DFT results

| Crystal | Symmetry | System | experiment | Functional | Remark | Result |
|---|---|---|---|---|---|---|
| orthorhombic Ba<sub>2</sub>SiGe | Amm2 | - | - | DFT-PBEsol | - | polycrystalline longitudinal sound velocity 3.431 km s⁻¹; transverse acoustic velocity v<sub>T</sub> in polycrystalline form 1.921 km s⁻¹; Θ<sub>D</sub> (elastic) 203.1 K |
| rhombohedral SiSn | R-3m | ε_[0001] = -1%, uniaxial | - | DFT-PBEsol | - | mean atomic volume 26.5 A^3/atom |
| tetragonal Ni<sub>2</sub>PdSn | P4/mmm | - | - | DFT-PBEsol | doubtful | phonon-induced electrical resistivity parallel to the basal plane at 300 K 39.91 μΩ cm; phonon contribution to the c-axis resistivity at 300 K 34.68 μΩ cm; electron-phonon mass enhancement parameter λ 0.094; electron MFP at 300 K 12.95 nm |
| cubic Ni<sub>4</sub>In<sub>5</sub>Sn<sub>3</sub> | P-43m | - | - | DFT-r2SCAN | - | D<sub>calc</sub> 8.258 g/cm3; average nearest-neighbor distance 2.659 Å; a-axis lattice constant 6.165 Å; mean nearest-neighbour (NN) distance of tin for a coordination number of 4 2.659 Å |
| Cu3Pt | Pm-3m | - | - | DFT-PBEsol | - | bulk modulus 203 GPa |
| tetragonal YTaO<sub>4</sub> (yttrium tantalate) | P4/nbm | - | YTaO4 (C2/c): highest zone-centre phonon 825 cm⁻¹ (powder, Raman at room temperature) | DFT-PBEsol | without LO-TO splitting | maximum zone-center phonon frequency (no LO-TO splitting) 789 cm-1 |
| rhombohedral Cs<sub>3</sub>K<sub>2</sub>AgSb<sub>2</sub> | R-3m | - | - | OFR2 | - | mean atomic volume 40.0 A^3/atom |
| K2YBiS4 | P2/m | +2.25% uniaxial strain along [100] | - | PET-OMAD-S (machine-learned potential) | - | lowest ω<sub>opt</sub>(Γ) (< 0 if imaginary) 59.81 cm-1 |
| rhombohedral GeSb<sub>2</sub>Te<sub>4</sub> (GST124) | R3m | ε<sub>biax</sub> = +2% in the (0001) plane | - | rev-vdW-DF2 | - | E<sub>strain</sub> 5.381 meV atom⁻¹; mean in-plane stress (negative in compression) 1.337 GPa |
| rhombohedral MgCd<sub>3</sub>Te<sub>3</sub>Se | R3m | - | - | DFT-HSE06 | - | computed min. direct gap 1.822 eV |
| KNaCa2Br6 | R3 | - | - | MACE-MPA-0+D3(BJ) (machine-learned potential) | - | lowest ω<sub>opt</sub>(Γ) (< 0 if imaginary) 43.45 cm-1 |
| β-ZrSi | Cmcm | - | - | DFT (LDA) | - | electronic DOS in a window of about ±0.2 eV centered on the Fermi energy 0.271 states/eV per atom |
| Rh4Pt | I4/m | - | - | DFT-r2SCAN | - | D<sub>calc</sub> 14.37 g/cm3; average nearest-neighbor distance 2.685 Å; a-axis lattice constant 6.053 Å; unit-cell edge length c 3.828 Å; mean bond length between the Pt site and its 12 nearest neighbours 2.712 Å |
| Tl2SrSnTe4 | I-42m | - | - | DFT-HSE06 | without LO-TO splitting | maximum zone-center phonon frequency (no LO-TO splitting) 180 cm-1 |
| tetragonal CaAgZnSi<sub>2</sub> | I-4m2 | ε<sub>biax</sub> = -1.5% in the (001) plane | - | HSEsol | - | mean atomic volume 17.7 A^3/atom |
| CuAgZnSiS4 | I-4 | - | - | DFT-PBEsol | - | bulk modulus 83 GPa |